Computed values

Within PBE, a neutral Sb vacancy (V(Sb)) (next to 1 Se and 5 Te) in a sheet of Bi₂Sb₂Se₃Te₃ (cell size N_atoms = 20) is found to have a theoretical maximum bandgap in the neighbourhood of the Fermi energy of 0.661 eV and a theoretical HOMO-LUMO energy gap ΔEHL of 0.000 eV.
kochkarite (PbBi₄Te₇) was studied in HSE06@PBE, where its theoretical maximum bandgap in the neighbourhood of the Fermi energy equals 0.540 eV and its theoretical HOMO-LUMO energy gap ΔEHL equals 0.540 eV. As measured, PbBi4Te7 (P-3m1) has a band gap of 0.2 eV.
Within optB88-vdW, a neutral O vacancy (V(O)) (next to 1 Al and 3 Ga) in monoclinic GaAlO₃ in #12 (cell size N_atoms = 30) is found to have a theoretical maximum bandgap in the neighbourhood of the Fermi energy of 2.583 eV and a theoretical HOMO-LUMO energy gap ΔEHL of 2.583 eV. Measurements on GaAlO3 (alloy, R-3c) find a band gap of 6.45 eV (film, XPS energy-loss onset).
Within LDA, a Ga-for-Ge substitution (Ga(Ge)) in GeSi₇ in #38 (1 of 4 replaced) is found to have a theoretical maximum bandgap in the neighbourhood of the Fermi energy of 0.267 eV and a theoretical HOMO-LUMO energy gap ΔEHL of 0.000 eV.
Within HSE06, 6H-SiC in P63mc is found to have a theoretical maximum bandgap in the neighbourhood of the Fermi energy of 2.922 eV and a theoretical HOMO-LUMO energy gap ΔEHL of 2.922 eV. Experiment gives it a band gap of 3.03 eV (6H, 0 K, indirect).
Within AM05, Al₄P₃As in #8 is found to have a theoretical maximum bandgap in the neighbourhood of the Fermi energy of 1.396 eV and a theoretical HOMO-LUMO energy gap ΔEHL of 1.396 eV.
Within PBE, a neutral Li vacancy (V(Li)) (site 1 of 2) in Li₂ZrTeO₆ in #146 (cell size N_atoms = 40) is found to have a theoretical maximum bandgap in the neighbourhood of the Fermi energy of 2.811 eV and a theoretical HOMO-LUMO energy gap ΔEHL of 0.000 eV. As measured, undoped Li2ZrTeO6 (R3) has a band gap of 4.06 eV.
A P-for-Te substitution (P(Te)) (site 1 of 3) in Cd₅Hg₂SeTe₆ in #44 (1 of 12 replaced) was studied in r2SCAN, where its theoretical maximum bandgap in the neighbourhood of the Fermi energy equals 0.562 eV and its theoretical HOMO-LUMO energy gap ΔEHL equals 0.000 eV.